First-principles data

1. Ba3ZnSe4 (R-3c), +0.8% uniaxial strain along [0001]: GW (G₀W₀@HSE06) calculated band gap 3.09 eV
2. SnGeSSe3 (P21/m, monoclinic): B1WC calculated band gap 1.00 eV
3. CaAuAs (P63mc, hexagonal): HSE06 hybrid DFT calculated band gap 0.00 eV
4. TiSi4C5 (R3m, rhombohedral), +2% uniaxial strain along [1-100], other dimensions held: mBJ calculated band gap 1.49 eV
5. La3Ir7Pd2 (R-3m, rhombohedral): SG4 calculated band gap 0.00 eV
6. CsScS2 (R-3m, rhombohedral): r2SCAN0 calculated band gap 3.60 eV
7. C5H4O3 (P21/c, monoclinic), at 4 GPa: DD-PBE0 calculated band gap 5.82 eV
8. Y2S2Se (R-3m, rhombohedral), on the lattice of Bi2S2Se: HSE06+D3(BJ) calculated band gap 3.26 eV
9. Bi2STe2 (Cm, monoclinic): rev-vdW-DF2 calculated band gap 0.29 eV; vs expt.: Bi2STe2 (R-3m): band gap = 0.22 eV (polycrystal, from the Seebeck coefficient against temperature)
10. AgCuS2 (P21/c, monoclinic): GGA-PBEsol calculated band gap 0.00 eV
11. BaVAsO6 (P312, trigonal): HSE06 hybrid DFT calculated band gap 2.95 eV
12. C10H8Cl2AgI2N2 (P-1, triclinic), -2.4% biaxial strain in the (001) plane: HSE06+D3(BJ) calculated band gap 0.00 eV
13. InSbF6 (R-3), on the lattice of InAsF6: rSCAN calculated band gap 3.52 eV
14. Sr2NiAuAl4 (Amm2, orthorhombic): HSE06 hybrid DFT calculated band gap 0.00 eV
15. CuSbAs2 (I-42d, tetragonal), +3% biaxial strain in the (001) plane: r2SCAN meta-GGA calculated band gap 0.00 eV
16. NiPtAg12 (P-1, triclinic): HSE06 hybrid DFT calculated band gap 0.00 eV
17. Ti2ZrSe2Te4 (P3m1, trigonal): rVV10 calculated band gap 0.00 eV
18. Pt2P (P4/mmm, tetragonal): r2SCAN meta-GGA calculated band gap 0.00 eV
19. cotunnite HfO2 (Pnma), +2% uniaxial strain along [010], other dimensions held: GGA-PBEsol calculated band gap 3.43 eV; vs expt.: HfO2 (phase not stated): band gap = 5.6 eV (approximate, gate dielectric)
20. ordered SnS0.75Se0.25 (Amm2, orthorhombic): PBE0 calculated band gap 1.20 eV; vs expt.: SnS0.75Se0.25 (alloy, orthorhombic, Pnma): smallest direct gap = 1.2 eV (film, UV-Vis transmission)
21. CaAuGa (Pnma, orthorhombic), +5.4% shear strain between [001] and [100]: GGA-PBEsol calculated band gap 0.00 eV
22. C6H18SSi2 (C2/c), at 4 GPa: HSE06+D3 calculated band gap 6.46 eV
23. Hf2FePtSb2 (I-42d, tetragonal): optB86b-vdW+U calculated band gap 1.14 eV
24. gupeiite (triiron silicide), +2.4% uniaxial strain along [001]: r2SCAN meta-GGA calculated band gap 0.00 eV; vs expt.: unstrained Fe3Si (Fm-3m): band gap = 0 eV (metallic, no gap)
25. Pd7Sn3 (C2/m), +3% biaxial strain in the (001) plane: r2SCAN meta-GGA calculated band gap 0.00 eV
26. Ca2Sr2SiGe (P-4m2), at 4.5 GPa: HSE06 hybrid DFT calculated band gap 0.71 eV
27. SrCa3Ru2Ga2 (Cm, monoclinic), +3.38% shear strain between [010] and [100]: HSE03 calculated band gap 0.00 eV
28. Pt3Ni4Cu (I4/mmm), at 5 GPa: HISS calculated band gap 0.00 eV
29. cubic TlCaF3: DD-PBE0 calculated band gap 7.31 eV
30. Ge4SPoTe2 (Fmm2), +2.4% biaxial strain in the (001) plane: MN15 calculated band gap 1.88 eV
31. ordered Ti0.5Hf2.5Ta2 (P4/mmm, tetragonal): r2SCAN-L calculated band gap 0.00 eV
32. Pt4Ag2Se3S3 (P3m1, trigonal): HSE06 hybrid DFT calculated band gap 0.77 eV